Computed values

HSE gives Sc$_2$Ac$_3$AsS$_6$ in Cmc2$_1$, #36 a computed minimum direct band gap of 1.66 eV and a computed band gap including spin-orbit coupling of 1.65 eV.
HSE gives ZnDyAsO in P6$_3$mc, #186 (remark: 4f levels left out) a computed minimum direct band gap of 1.99 eV and a computed band gap including spin-orbit coupling of 1.85 eV.
HSE predicts that ZnSeO$_4$ in Pnma, #62 has a computed minimum direct band gap of 4.55 eV and a computed band gap including spin-orbit coupling of 4.52 eV.
HSE predicts that Bi$_2$Ba$_5$O$_9$Cl$_2$ in P6$_3$/mmc, #194 has a computed minimum direct band gap of 3.74 eV and a computed band gap including spin-orbit coupling of 3.74 eV.
Measurements on InSe (P-6m2) find a band gap of 1.31 eV (4 K, near-band-edge photoluminescence peak). HSE predicts that ε-InSe has a computed minimum direct band gap of 1.15 eV.
HSE06+D3 gives In$_2$CaSe$_4$ in Cccm, #66 a computed minimum direct band gap of 2.77 eV, a computed band gap including spin-orbit coupling of 2.39 eV, a density of 5.32 g cm⁻³ and a signed distance to the hull of all other phases (positive above) of 18 meV atom⁻¹.
HSE gives BiBaO$_3$ in R$\bar{3}$, #148 a computed minimum direct band gap of 2.44 eV.
HSE predicts that BaSrTe$_2$O$_6$ in P2$_1$, #4 has a computed minimum direct band gap of 5.08 eV.
HSE gives CuHf3N3Se2 in R-3m a computed minimum direct band gap of 2.02 eV.
r2SCAN+U+rVV10 gives CuSb6O8(SO4)2 in P-1 a computed minimum direct band gap of 1.64 eV.
r2SCAN+rVV10 gives ScK$_3$F$_6$ in Ia$\bar{3}$, #206 a computed minimum direct band gap of 6.69 eV.
Experimentally, MoAg2O4 (Fd-3m) has an optical gap of 3.38 eV (the highest of five samples, the lowest being 3.30 eV, at an unstated temperature, by diffuse reflectance, on a powder). HSE predicts that MoAg$_2$O$_4$ in Fddd, #70 has a computed minimum direct band gap of 3.00 eV and a computed band gap including spin-orbit coupling of 2.98 eV.
r2SCAN+rVV10 gives CdRbAs in P4/nmm, #129 a computed minimum direct band gap of 0.65 eV.
HSE gives Sr$_4$Sb$_2$S in I$\bar{4}$2d, #122 a computed minimum direct band gap of 1.65 eV and a computed band gap including spin-orbit coupling of 1.48 eV.
r2SCANh gives CuV2O5 in P-1 a computed minimum direct band gap of 1.23 eV, a density of 4.49 g cm⁻³ and a signed distance to the hull of all other phases (positive above) of 12 meV atom⁻¹.
HSE gives Cr$_2$Sr$_5$N$_6$ in C2/c, #15 a computed minimum direct band gap of 1.43 eV.
In the lab, PtS (P42/mmc) shows an optical gap of 0.8 eV (298 K) and a band gap of 0.64 eV (tetragonal, B17, polycrystal, thermal gap, p-type). HSE gives PtS in P4$_2$/mmc, #131 a computed minimum direct band gap of 1.78 eV and a computed band gap including spin-orbit coupling of 1.46 eV.
r2SCANh gives AgBaLiTe$_2$ in I$\bar{4}$m2, #119 a computed minimum direct band gap of 1.67 eV, a computed band gap including spin-orbit coupling of 1.51 eV, a density of 5.77 g cm⁻³ and a signed distance to the hull of all other phases (positive above) of 31 meV atom⁻¹.
As measured, NbLaO4 (C2/c) has an optical gap of 4.35 eV (from a fit that allows for excitons, at an unstated temperature, by diffuse reflectance, on a powder). As measured, NbLaO4 (monoclinic fergusonite, C2/c) has a band gap of 4.35 eV (powder, UV-vis diffuse reflectance). As measured, NbLaO4 (monoclinic, C2/c) has a density of 5.906 g/cm³ (powder, X-ray density, XRD unit cell). HSE predicts that NbLaO$_4$ in P2$_1$/c, #14 has a computed minimum direct band gap of 4.99 eV, a computed band gap including spin-orbit coupling of 4.91 eV, a density of 5.99 g cm⁻³ and a signed distance to the hull of all other phases (positive above) of 28 meV atom⁻¹.
r²SCAN gives Hf$_2$Sc$_2$CsN$_5$ in R$\bar{3}$m, #166 a computed minimum direct band gap of 2.01 eV.
HSE gives Ca10(O2)(PO4)6 in P-3 a computed minimum direct band gap of 5.09 eV, a density of 3.18 g cm⁻³ and a signed distance to the hull of all other phases (positive above) of -17 meV atom⁻¹.
HSE gives CsZnAmSe2S in Cmcm a computed minimum direct band gap of 1.61 eV.
HSE predicts that ZnMg$_2$Te$_3$ in Cc, #9 has a computed minimum direct band gap of 2.93 eV.
HSE predicts that BeCd$_3$Te$_4$ in P$\bar{4}$3m, #215 has a computed minimum direct band gap of 2.09 eV and a computed band gap including spin-orbit coupling of 1.79 eV.